Computed values

Pd in Fm-3m
functional: PBEsol
bulk modulus B: 205 GPa
observed: bulk modulus 181 GPa

BCT-ZnO, ε_biax = +0.5% in the (001) plane
functional: HSE06@PBE
calculated minimum direct band gap: 2.449 eV
observed: unstrained ZnO (P63mc): band gap 3.2 eV (bulk)

Zr2CN in P4/mmm
functional: PBE
atomic volume: 12.6 Å3/atom

CaCNP in R3m, No. 160
functional: r2SCAN
atomic volume: 20.0 Å3/atom

Hf3Si3N8 in P-6, on the lattice of Ge3Si3N8
functional: PBEsol
calculated minimum direct band gap: 1.174 eV

GaAl5PAs5 in P3m1
functional: PBE
atomic volume: 18.4 Å3/atom

Li₃MoBr₆ in Fm3̄m, No. 225, under an applied pressure of 15 GPa
functional: WC
electronic DOS in a window of about ±0.2 eV centered on the Fermi energy: 0.583 states/eV per atom

Si₂N₂O in Cmc2₁, No. 36
functional: PBEsol
remark: doubtful: it includes the strain energy of another functional's geometry
enthalpy of formation: -1.67 eV per atom
observed: formation enthalpy -925 kJ/mol, or -1.917 eV/atom (sinoite, 298.15 K)